Computed values

Within DFT (LDA), Sc substituting for V in rock-salt VC (Fm-3m) (1 in 16) is found to have a density of states within about 0.4 eV of the Fermi level of 0.556 states/eV per atom.

Within MACE-MPA-0 (machine-learned potential), La4 O8 Pb1 Sr1 (Amm2, orthorhombic) is found to have a volume of 18 Å³/atom.

Within DFT-PBEsol, the (001) surface of KF (Fm-3m) (5.4 Å film) is found to have an ionization potential of 6.0 eV. When KF (Fm-3m) is measured, the ionisation energy is 10.44 eV (photoelectric threshold).

Within DFT-PBEsol, ordered Mg₀.₅Cd₀.₅Se (Pmn2₁, orthorhombic) is found to have a formation energy of -0.9 eV/atom.

A neutral Ti vacancy (site 2 of 2) in HfTi2GeO8 (Pmmm) (36-atom cell) was studied in DFT-PBEsol (remark: doubtful: the moment doesn't fit the electron count, so bands are partly filled on this k-mesh), where its net spin moment of the cell equals 3.772 μB and its largest spin moment on one atom equals 0.288 μB.

Al1 As3 Ga3 P1 (R3m, rhombohedral) was studied in DFT-PBEsol, where its calculated widest gap near the Fermi level equals 0.920 eV and its calculated gap between filled and empty levels equals 0.920 eV.

As1 Ga2 In3 Sb4 (R3m, rhombohedral) was studied in DFT-PBE (remark: without LO-TO splitting), where its highest zone-center phonon equals 222 cm-1.

Ba1 O6 Sn1 Sr1 Zr1 (I4̄, tetragonal) was studied in DFT (LDA) (remark: doubtful), where its hole mass (harmonic mean over directions) equals 1.859 m_e.

Within DFT-PBE, Sn3Si5 (P-43m) is found to have a formation energy of 0.1 eV/atom.

Au3Ag2Cu7 (P-4m2) was studied in rSCAN (remark: doubtful), where its density of states within about 0.4 eV of the Fermi level equals 0.231 states/eV per atom.

A (010) film of TaW (about 9 Å thick ({110} on the underlying cubic axes)) was studied in DFT-PBE, where its lattice constant a equals 3.238 Å, its lattice constant b equals 4.539 Å, its mean distance to the nearest neighbour equals 2.743 Å and its height between the outermost atoms equals 6.973 Å.

Within PBE+D3, Ga1 In2 P3 (100) (I4̄m2, tetragonal) (6.1 Å thin film) is found to have an ionization potential of 5.1 eV.

tantalum metal (110) (Im3̄m, cubic) (13.9 Å thin film) was studied in BLYP, where its surface energy equals 1.8 J/m2. Measurements on Ta (bcc, Im-3m) find a mean surface energy of 2.9 J/m² (value for 0 K).

Hf1 O16 Ti6 Zr1 (Pmmm, orthorhombic) was studied in LDA+U (remark: doubtful), where its electron effective mass equals 1.01 m_e.

Within DFT-r2SCAN, Al substituting for Si (site 8 of 8) in HfTi7Si8 (Pm) (12.5% Al) is found to have a density of states within about 0.4 eV of the Fermi level of 0.400 states/eV per atom.

C2 Hf1 Si1 (112̄0) (P3m1, trigonal) (5.0 Å thin film) was studied in HSE06@PBE, where its electron affinity equals 2.8 eV.

A sheet of β-GaSe (P63/mmc) (2 layers) was studied in r2SCAN+D4 (remark: doubtful), where its electron effective mass equals 0.16 m_e.

Within rSCAN, an atomically thin sheet of S1 Se1 Zr1 (P3m1, trigonal) (3-layer) is found to have a calculated band gap of 0.8 eV. In experiments on bulk S1 Se1 Zr1 (alloy, P-3m1), the band gap is 1.32 eV (optical absorption).

Na3AsP2H18 (P-3m1) was studied in PET-OMat-S (machine-learned potential), where its bulk modulus equals 17 GPa.

ordered SrSe₀.₅S₀.₅ (110) (P4/mmm, tetragonal) (15.5 Å thin film) was studied in DFT-PBE, where its ionization potential equals 4.6 eV.

A sheet of BiSbSeTe2 (P2/m) (1 layer) was studied in r2SCAN+D3(BJ), where its cleavage energy equals 0.3 J/m2.

Within r2SCAN+D3(BJ), the point defect Sb_Bi[0] (next to 4 Se and 2 Te) in a sheet of Bi2 In1 Sb1 Se3 Te3 (20-atom supercell) is found to have an electron affinity of 4.7 eV.

Ni3Sn4 (C2/m) was studied in DFT-r2SCAN, where its density of states within about 0.2 eV of the Fermi level equals 0.382 states/eV per atom.

As1 In3 P2 (100) (Imm2, orthorhombic) (6.3 Å thin film) was studied in DFT-PBEsol, where its ionization potential equals 5.1 eV.